* TmCrO3 (Pnma): HSE06 (remark: 4f levels left out) calculated bandgap energy 4.45 eV [observed: band gap = 3.29 eV (powder, UV-Vis diffuse reflectance)]